Computed values

ordered W0.5Mo0.5SeS (space group P3m1, trigonal) by DFT (PBE) => calculated band gap 0.7 eV [measured: W0.5Mo0.5SeS (alloy, P63/mmc): optical gap 1.74 eV (nanostructure, UV-Vis absorbance)]
ordered Al0.5Ga1.5O3 (space group Cm, monoclinic), under biaxial strain of +2% in the (010) plane by DFT (PBEsol) => calculated band gap 2.4 eV [measured: Al0.5Ga1.5O3 (alloy, monoclinic beta, C2/m): band gap 5.15 eV (film, XPS energy loss onset)]
ScGaZnO4 (space group R3m, rhombohedral) by HSE06 hybrid DFT => calculated band gap 4.2 eV
TiSn3S8 (space group R-3m) by r2SCAN meta-GGA => calculated band gap 0.9 eV
Mg6CdZnO8 (space group P4/mmm), -0.75% biaxial strain in the (001) plane by DFT (PBE) => calculated band gap 1.2 eV
ordered Hf0.25Ti0.75O2 (space group P-4m2, tetragonal), shear strain of +6.75% between the [110] and [001] directions by GFN1-xTB (tight binding) (remark: doubtful: the cells may differ in a second way, such as a distortion that only some of them made, so their differences needn't come from the stated change) => calculated band gap 1.9 eV
ordered Mg0.25Cd0.5Zn0.25S (space group P3m1, trigonal), P3m1 ordering, 40% unlike pairs by DFT (PBEsol) => calculated band gap 1.5 eV
Hf3Al3C5 (space group P63/mmc, hexagonal), under biaxial strain of +1% in the (0001) plane by DFT (PBE) => calculated band gap 0.0 eV
Li8HfO6 (space group R-3, rhombohedral), (11-20) in-plane biaxial strain of +2.4%, no out-of-plane cell relaxation by PW91 => calculated band gap 5.3 eV
ZnMnTe2 (space group Cm, monoclinic), lattice fixed to that of CdMnTe2 by WC => calculated band gap 0.9 eV [measured: unstrained ZnMnTe2 (alloy, F-43m): optical gap 2.0 eV (UV-vis-NIR absorption edge)]
Ga2AlN3 (space group Cc, monoclinic) by vdW-DF-cx => calculated band gap 2.4 eV [measured: Ga2AlN3 (alloy, P63mc): band gap 4.09 eV (film, photoluminescence peak)]
ordered In0.5Al0.5Sb (space group R3m, rhombohedral), shear strain of +2.25% between the [1-100] and [0001] directions by HSE06@PBE => calculated band gap 0.7 eV
ordered Ba0.5Ca0.5Cd2Sb2 (space group P2/m, monoclinic), +4.5% strain applied along the [010] axis by r2SCAN meta-GGA => calculated band gap 0.0 eV
Ti2RhAl (space group P4/mmm, tetragonal) by BLYP => calculated band gap 0.0 eV
aluminum antimonide by GW (G0W0@PBE) (remark: doubtful: the k-points may have missed a band edge, or a crossing of bands) => calculated band gap 1.7 eV [measured: band gap 1.63 eV (300 K, bulk)]
MnBi2Te4 (space group R-3m, rhombohedral) by r²SCAN0 => calculated band gap 1.5 eV [measured: band gap 0.17 eV (single crystal, 30 K, infrared interband onset)]
MnNiH4 (space group P4/mmm, tetragonal) by DFT (PBEsol) => calculated band gap 0.0 eV
3C-silicon carbide (space group F-43m, cubic) by HSE06 hybrid DFT => calculated band gap 2.3 eV [measured: band gap 2.2 eV (3C, 298 K)]
trigonal potassium fluorogermanate, lattice fixed to that of K2IrF6 by r2SCAN meta-GGA => calculated band gap 7.1 eV
potassium lutetium sulfide (space group R-3m, rhombohedral), under biaxial strain of +3% in the (10-10) plane by DFT-LDA => calculated band gap 1.8 eV [measured: KLuS2 (R-3m): optical gap 4.03 eV (at room temperature, by photoluminescence excitation, on Eu-doped single-crystalline platelets)]
ordered HgS0.25Se0.25Te0.5 (space group P3m1, trigonal), lattice fixed to that of Cd4SSeTe2 by B3LYP (remark: doubtful: the k-mesh, or the interpolation on it, may be too coarse) => calculated band gap 0.4 eV
In2GaS4 (space group P3m1, trigonal) by DFT-LDA => calculated band gap 0.0 eV
Ag3CuCl2Br2 (space group R-3m) by GFN1-xTB (tight binding) => calculated band gap 1.2 eV
KO4Cl (space group F-43m, cubic) by HSE06 hybrid DFT => calculated band gap 6.9 eV [measured: KO4Cl (Pnma): band gap 6.0 eV (approximate value)]
Cs2MgH2F2 (space group I4/mmm, tetragonal), +3% strain applied along the [001] axis by GW (G0W0@PBEsol) => calculated band gap 6.1 eV
SrTiO3 (space group R3m) by WC => calculated band gap 2.1 eV [measured: SrTiO3 (Pm-3m): band gap 3.2 eV (bulk)]
ordered Cs0.5Na0.5F (space group R-3m, rhombohedral), (0001) in-plane biaxial strain of +1.5%, no out-of-plane cell relaxation by HSE06@PBE => calculated band gap 7.4 eV
In4AsN3 (space group P-43m, cubic) by DFT (PBEsol) => calculated band gap 0.0 eV
hafnium(IV) nitride (space group I-43d, cubic) by HSE06@PBE => calculated band gap 3.0 eV [measured: Hf3N4 (cubic Th3P4 type, I-43d): band gap 1.8 eV (nearly direct; spectroscopy combined with theory, soft X-ray spectroscopy)]
Tl2SbBi (space group P-4m2) by rev-vdW-DF2 => calculated band gap 0.0 eV
NaKZnO2 (space group I4mm, tetragonal), at p = 7.5 GPa by PBE+D3(BJ) => calculated band gap 1.9 eV
CrZnTe2 (space group R-3m, rhombohedral) by HSE06 hybrid DFT (remark: not the ground state) => calculated band gap 0.0 eV